Computed values

With DFT-r2SCAN, we obtain for Y<sub>2</sub>Fe<sub>14</sub>Co<sub>3</sub> (space group No. 166) a maximum atomic magnetic moment μ<sub>max</sub> of 2.96 μB, a μ<sub>0M</sub> of 1.87 T, an absolute spin polarisation at the Fermi level of 39 % and a lowest energy among non-FM spin configurations, referenced to FM of 137 meV per magnetic atom.
Calculations on strontium orthoplumbate (space group No. 55) with DFT-r2SCAN yield a density of 6.75 g/cm^3, an E<sub>hull</sub> (compound itself excluded from the hull) of -41 meV atom⁻¹ and a cohesion energy of 4.81 eV atom⁻¹.
With DFT-r2SCAN, we obtain for Li<sub>2</sub>CuGeO<sub>4</sub> (space group No. 121) (remark: the magnetic order is undecided) a net spin moment of 0.1 μ_B/atom.
With r2SCAN+U+rVV10, we obtain for VSBr<sub>3</sub> (space group No. 35) (remark: the magnetic order is undecided) a maximum atomic magnetic moment μ<sub>max</sub> of 1.68 μB, a μ<sub>0M</sub> of 0.13 T, an absolute spin polarisation at the Fermi level of 22 % and a lowest energy among non-FM spin configurations, referenced to FM of 1 meV per magnetic atom.
With DFT-r2SCAN, we obtain for CaH(BH<sub>4</sub>) (space group No. 31) a formation energy of -0.4 eV atom⁻¹.
Calculations on Mn<sub>4</sub>Zn<sub>3</sub>Al (space group No. 229) with DFT-r2SCAN yield a volume per atom of 14 Å³ per atom.
With DFT-HSE06, we obtain for ZrGeF<sub>6</sub> (space group No. 146) a volume per atom of 18 Å³ per atom.
With DFT-PBE, we obtain for CsAgTe (space group No. 194) a formation energy of -0.7 eV atom⁻¹.
With DD-r2SCANH, we obtain for low-cristobalite aluminum phosphate (space group No. 20) a calculated band-gap energy of 10.6 eV. Measurements on AlPO4 (phase not stated) find an optical gap of 8.1 eV.
With DFT-PBE, we obtain for ErHg (space group Pm-3m) a formation energy of -0.5 eV atom⁻¹.
Calculations on LiSb(BO<sub>3</sub>)<sub>2</sub> (space group No. 167) with DFT-r2SCAN yield a density of 4.11 g/cm^3, an E<sub>hull</sub> (compound itself excluded from the hull) of 23 meV atom⁻¹ and a cohesion energy of 5.55 eV atom⁻¹.
With DFT-HSE06, we obtain for rhombohedral lanthanum tungsten nitride a calculated band-gap energy of 2.0 eV. Experiment gives it a band gap of 1.2 eV (powder).